Calculated properties

compound, space group, case, lab value, theory, remark, result
CsRbLi2Hg2Te4, Cmm2, -, -, PET-MAD-S 1.6 (machine-learned potential), -, average volume per atom 36.1 A^3/atom
Pb3S2Se, "C2/c, monoclinic", "(001) plane strained biaxially by -2.4%, remaining dimensions unchanged", -, r2SCAN, -, strain-induced change in total energy 12.94 meV atom⁻¹; mean in-plane stress (negative in compression) -3.292 GPa
strontium iridium germanide SrIrGe2, "R-3m, rhombohedral", -, -, HSE06, -, bulk modulus 86 GPa
intermetallic Mo2W5, "R-3m, rhombohedral", -, -, HSE06, without LO-TO splitting, highest-frequency Γ mode without LO–TO splitting 250 cm-1
intermetallic TaIr2Ga, "P4/mmm, tetragonal", -, -, PET-OMat-S (machine-learned potential), -, Hill-averaged shear modulus GH 103.9 GPa; aggregate Young's modulus Y (VRH) 272.6 GPa; elastic modulus C11 408.3 GPa; elastic modulus C12 154.2 GPa; elastic modulus C13 167.7 GPa; elastic modulus C33 374.1 GPa
ordered CdS0.2Se0.6Te0.2, "R3m, rhombohedral", uniaxially strained by -2.4% along [11-20], -, LDA, -, average volume per atom 27.1 A^3/atom
MgZn2CdTeSSe2, Pm, -, -, PBEsol, -, enthalpy of formation -0.70 eV per atom
intermetallic LaAu2Zn2, "I4/mmm, tetragonal", uniaxially strained by +1.5% along [001], -, r2SCAN-L, -, average volume per atom 21.2 A^3/atom
B1 calcium oxide, -, -, "a = 4.8 Å (sodium chloride structure, 298 K), density 3.35 g/cm³ (theoretical density)", r2SCAN, -, cell parameter a 4.795 Å; density ρ 3.379 g/cm³; avg. NN distance rNN 2.397 Å
B20 CoSi, P213, "+3% uniaxial strain along [111], other dimensions held", -, HISS, -, strain-induced change in total energy 11.34 meV atom⁻¹; uniaxial stress (tension positive) 11.86 GPa
ZnHgSnGeP4, I-4, -, -, SG4, -, directionally averaged hole effective mass (harmonic mean) 0.126 m_e; Hill-averaged shear modulus GH 39.00 GPa; aggregate Young's modulus Y (VRH) 99.87 GPa; elastic modulus C11 110.4 GPa; elastic modulus C12 58.53 GPa; elastic modulus C13 58.83 GPa
MgIn2S2Te2, C2, -, -, r2SCAN, -, static dielectric constant 9.4
1T-hafnium diselenide, "P-3m1, trigonal", uniaxially strained by -1% along [0001], "unstrained HfSe2 (1T, P-3m1): smallest direct gap 2.02 eV (reflectivity)", TPSSh, -, theoretical minimum direct band gap 2.038 eV
magnesium platinum zinc antimonide MgPt4ZnSb, "P4/mmm, tetragonal", -, -, r2SCAN, -, density ρ 14.03 g/cm³; avg. NN distance rNN 2.710 Å; cell parameter a 4.004 Å; c 7.325 Å; average distance from the Zn site to its 12 nearest neighbors 2.749 Å
Cd5HgS3Se3, "P3m1, trigonal", -, -, PBEsol, -, bulk modulus 56 GPa
ordered TlGaS1.5Se0.5, "Cm, monoclinic", -, -, rVV10, -, effective mass of electrons 0.21 m_e